Calculated properties

PBE run on SnSi5C6 (space group Pm) (remark: doubtful: it includes the strain energy of another functional's geometry) finished: ΔEf = 0.0 eV per atom
vdW-DF-cx run on Al4Sn (space group I4/mmm) (remark: doubtful: it includes the strain energy of another functional's geometry) finished: ΔEf = 0.1 eV per atom
vdW-DF2 run on CuO2Sn (space group P4mm) finished: ΔEf = -1.0 eV per atom
PBEsol run on ordered GaP0.25As0.25Sb0.5 (space group Cm) finished: ΔEf = -0.2 eV per atom
SCAN run on Ag2B (space group P42/mnm) (remark: doubtful: it includes the strain energy of another functional's geometry) finished: ΔEf = 0.8 eV per atom
r2SCAN run on C2TlV (space group R3m) (remark: doubtful: it includes the strain energy of another functional's geometry) finished: ΔEf = 0.8 eV per atom
PW91 run on BaO6PbZr2 (space group Pmm2) finished: ΔEf = -3.1 eV per atom
PBE run on TiC (space group P63/mmc) finished: ΔEf = -0.6 eV per atom [experiment: TiC (Fm-3m): formation enthalpy -44.1 kcal/mol (298 K)]
PBE run on Al2BiP (space group R3m) finished: ΔEf = -0.2 eV per atom
LDA run on AgInSe2 (space group I4/mcm) finished: ΔEf = -0.1 eV per atom [experiment: AgInSe2 (I-42d): formation enthalpy -241.8 kJ/mol, or -0.6265 eV/atom]
rev-vdW-DF2 run on ordered SnSe0.5Te1.5 (space group P3m1) finished: ΔEf = -0.1 eV per atom
LDA run on ordered InP0.25Sb0.75 (space group Pmm2) finished: ΔEf = -0.1 eV per atom
AM05 run on CuGaO6Sn2 (space group R3) (remark: doubtful: it includes the strain energy of another functional's geometry) finished: ΔEf = -1.3 eV per atom
PET-OMAD-S (machine-learned potential) run on PbSSeSn (space group C2) finished: ΔEf = -0.5 eV per atom
PBE+D3(BJ) run on zinc-blende CdS finished: ΔEf = -0.7 eV per atom [experiment: formation enthalpy -148 kJ/mol (give or take 0.022, at 298 K, by oxide melt solution calorimetry)]
PBEsol run on CdHg3O6Zn2 (space group P3m1) finished: ΔEf = -0.7 eV per atom